First-principles data

[RPA on RPBE's orbitals, for r2SCAN+rVV10's lowest face] Sc3SnC (Pm-3m): surface energy by the RPA = 1.51 J/m²
[HSE06] AgCr3O8 (C2/m): theoretical least direct gap = 2.31 eV, theoretical band gap with spin-orbit coupling = 2.29 eV
[HSE06, as a correction to r2SCAN+U] rhombohedral CeNi(BO3)2 (R-3), (10-14) surface plane, against: water: ionisation energy by HSE06 = 7.44 eV, electron affinity by HSE06 = 4.48 eV
[the study of a defect (r2SCAN, against HSE06's band edges, with one trapped carrier's self-interaction removed)] Cd2SnSiP4 (I-4), Na on Cd's site: defect's formation energy in mid-gap, under the growth that favours it = 0.84 eV
[r2SCAN] triclinic Cs12Pb11GaBr24Cl12 (P1): shear modulus = 7 GPa, Young's modulus = 19 GPa
[DD-r2SCANH with spin-orbit coupling] Na3AlSe3 (P21/c): excess of the least direct gap over the band gap by DD-r2SCANH = 0.14 eV
[HSE06] triclinic Gd8MnAl7O24 (P-1): density = 7.45 g/cm³, energy above competing phases = 13 meV/atom
[r2SCAN+rVV10] tetragonal Ga3(NO2)4(NO3)16As (I-4), (100) surface plane: surface energy = 0.21 J/m2
[r2SCAN+U] triclinic Ti7O13 (P-1): volume = 10.7 Å³/atom [experimental value: volume = 10.52 Å³/atom (diffraction)]
[r2SCAN+rVV10, against HSE06's band edges] tetragonal MgHg2CdS4 (I-42m), cobalt interstitial defect (Co_i): defect's deepest level, from the nearer band edge = 0.28 eV
[HSE06] KBiP2S6 (P21): theoretical least direct gap = 3.16 eV, theoretical band gap with spin-orbit coupling = 2.32 eV [experimental value: band gap = 2.3 eV (powder, 295 K, UV-vis diffuse reflectance), optical gap = 2.3 eV (give or take 0.1, at room temperature, by diffuse reflectance, on a powder)]
[the study of adsorption in HSE06 (starting from r2SCAN+rVV10's structures)] orthorhombic Sb2Se2S (Pnma), (100) surface plane, slab: large: adsorption energy of CO by HSE06 = -0.03 eV